Q: What does r²SCAN+D4 give for HgS (space group Pnma)?
A: The bulk modulus is 24 GPa.
Experimentally, HgS (α (cinnabar), P3121) has a bulk modulus of 19.4 GPa (298 K).

Task: estimate the r²SCAN+rVV10 result for MgCdTe2 (space group I-42d).
Answer: bulk modulus 40 GPa

Q: What does DFT-r2SCAN give for YAg3OIBr3 (space group P4/nmm)?
A: The bulk modulus is 30 GPa.

Task: estimate the DFT-r2SCAN result for tetragonal GaGe6As (space group I-42m, no. 121).
Answer: bulk modulus 68 GPa

Q: What does DFT-r2SCAN give for antiperovskite Sc3InB (space group Pm-3m, no. 221)?
A: The bulk modulus is 83 GPa.

Task: estimate the r²SCAN+rVV10 result for trigonal Ga2SnS3 (space group P3m1, no. 156).
Answer: bulk modulus 29 GPa

Q: What does DFT-r2SCAN give for tetragonal CoTiN2 (space group I-42d, no. 122)?
A: The bulk modulus is 167 GPa.

Task: estimate the DFT-r2SCAN result for cubic La6MgIn (space group Fm-3m, no. 225).
Answer: bulk modulus 35 GPa

Q: What does DFT-r2SCAN give for trigonal TaW2 (space group P-3m1, no. 164)?
A: The bulk modulus is 280 GPa.

Q: What does DFT-r2SCAN give for hexagonal GaAl3 (space group P6_3/mmc, no. 194)?
A: The bulk modulus is 83 GPa.

Q: What does DFT-r2SCAN give for trigonal Cu15Zn20FeS36 (space group P3m1, no. 156)?
A: The bulk modulus is 83 GPa.

Task: estimate the DFT-r2SCAN result for SrHgHfZrO6 (space group Pc).
Answer: bulk modulus 145 GPa

Task: estimate the r²SCAN+rVV10 result for hexagonal InPbBi (space group P6_3mc, no. 186).
Answer: bulk modulus 45 GPa

Task: estimate the DFT-PBEsol result for tetragonal GeO2 (space group I4_1/amd, no. 141).
Answer: bulk modulus 182 GPa
As measured, GeO2 (amorphous) has a bulk modulus of 23.9 GPa.

Q: What does DFT-r2SCAN give for trigonal Sc3HfTe4 (space group P-3m1, no. 164)?
A: The bulk modulus is 73 GPa.

Q: What does DFT-r2SCAN give for cubic YPb3 (space group Pm-3m, no. 221)?
A: The bulk modulus is 55 GPa.

Task: estimate the DFT-r2SCAN result for VO2 (space group Pbcn).
Answer: bulk modulus 202 GPa
Experiment gives VO2 (monoclinic M1, P21/c) a bulk modulus of 194 GPa (single crystal, 300 K, single-crystal XRD equation of state).

Task: estimate the r²SCAN+U result for rhombohedral Rb2Ba2FeNb3O12 (space group R3m, no. 160).
Answer: bulk modulus 125 GPa

Q: What does r²SCAN+rVV10 give for cubic SrF2?
A: The bulk modulus is 77 GPa.
In the lab, it shows a bulk modulus of 74 GPa.

Task: estimate the DFT-r2SCAN result for trigonal Ca3HfAs2F4 (space group P-3m1, no. 164).
Answer: bulk modulus 83 GPa

Q: What does r²SCAN+U give for triclinic CaCo5O10 (space group P1, no. 1)?
A: The bulk modulus is 128 GPa.

Q: What does DFT-r2SCAN give for Al6O3N4 (space group P63/mmc)?
A: The bulk modulus is 214 GPa.

Task: estimate the DFT-r2SCAN result for tetragonal ErFeC (space group P4_2/mmc, no. 131).
Answer: bulk modulus 124 GPa

Q: What does r²SCAN+rVV10 give for AgScP2Se6 (space group P-31c)?
A: The bulk modulus is 28 GPa.

Task: estimate the DFT-r2SCAN result for rhombohedral Cs2NaAs3O9 (space group R3, no. 146).
Answer: bulk modulus 22 GPa

Q: What does DFT-r2SCAN give for tetragonal Fe2Co3Al (space group P4/mmm, no. 123)?
A: The bulk modulus is 203 GPa.

Q: What does r²SCAN+U give for BiFeO3 (space group Cm)?
A: The bulk modulus is 78 GPa.
When BiFeO3 (R3c) is measured, the bulk modulus is 100 GPa (powder, synchrotron XRD in a diamond anvil cell at room temperature).

Task: estimate the DFT-PBEsol result for tetragonal NbV3O (space group P4/mmm, no. 123).
Answer: bulk modulus 235 GPa

Task: estimate the r²SCAN+rVV10 result for trigonal InTe2 (space group P-3m1, no. 164).
Answer: bulk modulus 51 GPa

Q: What does DFT-PBEsol give for rhombohedral RuRh3 (space group R-3m, no. 166)?
A: The bulk modulus is 309 GPa.

Task: estimate the r²SCAN+rVV10 result for orthorhombic KAgS (space group Pnma, no. 62).
Answer: bulk modulus 17 GPa

Task: estimate the DFT-r2SCAN result for tetragonal Tb2MgGe2 (space group P4/mbm, no. 127).
Answer: bulk modulus 79 GPa